Formula	Space group	Case	Theory	Remark	Result	measured
TiZr2HfO8	P-42m, no. 111	under uniaxial strain of -1.5% in the [001] direction	GGA-PBEsol	-	average volume per atom 10.6 Å³ per atom	-
Fe2Ti4CN	P-3m1, no. 164	-	SevenNet-0 (machine-learned potential)	-	elastic stiffness constant C44 65.39 GPa	-
Al2PAs	P3m1, no. 156	under uniaxial strain of +1% in the [0001] direction	LDA	without LO-TO splitting	highest-frequency Γ mode without LO–TO splitting 452 cm-1	-
ScTaAl2As2	F222	-	r²SCAN	-	electronic density of states near the Fermi level (within about 0.2 eV) 0.405 states/eV per atom	-
carbon dioxide (CO2)	C2, no. 5	-1.5% (001) biaxial strain	GGA-PBEsol	-	average volume per atom 9.0 Å³ per atom	unstrained CO2 (Pa-3): volume = 14.82 Å³/atom (150 K, diffraction)
SnPbAu2O4	P-3m1, no. 164	-	LDA	-	average volume per atom 16.1 Å³ per atom	-
low quartz (silicon(IV) oxide)	-	+0.5% (0001) biaxial strain	r²SCAN	doubtful	hole effective mass (harmonic mean over directions) 3.246 m_0	-
dipraseodymium trioxide (Pr2O3)	P-3m1, no. 164	+3% [1-100] uniaxial strain, lateral dimensions fixed	SevenNet-0 (machine-learned potential)	-	energy relative to the unstrained structure 8.532 meV/atom; applied uniaxial stress (σ > 0 for tension) 5.513 GPa	-
CuLa4LiO8	Cmmm, no. 65	under uniaxial strain of +0.8% in the [100] direction	PET-MAD-S 1.6 (machine-learned potential)	-	energy relative to the unstrained structure 0.424 meV/atom; applied uniaxial stress (σ > 0 for tension) 1.330 GPa	-
SiGe	P3m1, no. 156	under uniaxial strain of +1.5% in the [0001] direction	PET-OMat-S (machine-learned potential)	-	energy relative to the unstrained structure 2.424 meV/atom; applied uniaxial stress (σ > 0 for tension) 2.320 GPa	-
Zn7S2Se5	R3m	+1.5% uniaxial strain along [0001]	LDA	-	computed band gap 1.16 eV	-
CrCoAgO4	Imma, no. 74	-	PBE+U	-	a 5.948 angstrom; unit-cell edge length b 6.444 angstrom; lattice parameter c 8.599 angstrom	-
PdAuSn8	C222	+1.6% uniaxial strain along [010], other dimensions held	PET-MAD-S 1.6 (machine-learned potential)	-	energy relative to the unstrained structure 1.445 meV/atom; applied uniaxial stress (σ > 0 for tension) 1.146 GPa	-
Sr3Te2O9	R-3c, no. 167	-	LDA	-	density 6.070 g/cm^3; average nearest-neighbor distance ⟨d_NN⟩ 2.075 angstrom; a 9.669 angstrom; lattice parameter c 13.42 angstrom; average Te-site bond length (3 nearest neighbors) 1.865 angstrom	-
Cu2CN2	I4/mmm, no. 139	(100) in-plane biaxial strain of -2.25%, no out-of-plane cell relaxation	GGA-PBEsol	-	energy relative to the unstrained structure 12.34 meV/atom; average in-plane stress (tensile positive) -7.349 GPa	-
wurtzite InN	P63mc	-2.25% biaxial strain in the (0001) plane, other dimensions held	GFN1-xTB (tight binding)	without LO-TO splitting	highest-frequency Γ mode without LO–TO splitting 453 cm-1	InN (F-43m): highest zone-centre phonon = 457 cm⁻¹ (film, Raman scattering)
Sn4ZnSe5	I4/mmm	at 3 GPa	LDA	-	average volume per atom 23.2 Å³ per atom	-
AlY2ScO6	R3, no. 146	-	SevenNet-l3i5 (machine-learned potential)	-	bulk modulus B_0 156 GPa	-
copper antimony disulphide (CuSbS2)	R3m, no. 160	-	SevenNet-l3i5 (machine-learned potential)	without LO-TO splitting	highest-frequency Γ mode without LO–TO splitting 277 cm-1	CuSbS2 (chalcostibite, Pnma): highest zone-centre phonon = 335 cm⁻¹ (film, Raman)
AgAl3	P-6m2	-	GGA-PBE	-	average volume per atom 16.8 Å³ per atom	-
SiTi	I-4m2, no. 119	-	PBEsol+SOC	-	electronic density of states near the Fermi level (within about 0.2 eV) 0.422 states/eV per atom; mean Fermi velocity ⟨v_F⟩ 3.864 10⁵ m/s	-
Al5Nb	P6322, no. 182	-	GGA-PBE	-	bulk modulus B_0 105 GPa	-
In5NP3As	P1, no. 1	P1-ordered	PET-OMat-S (machine-learned potential)	-	ΔE_f -0.11 eV atom⁻¹	-
Ga2In2NSb3	R3m, no. 160	-	GGA-PBEsol	-	computed band gap 0.00 eV	-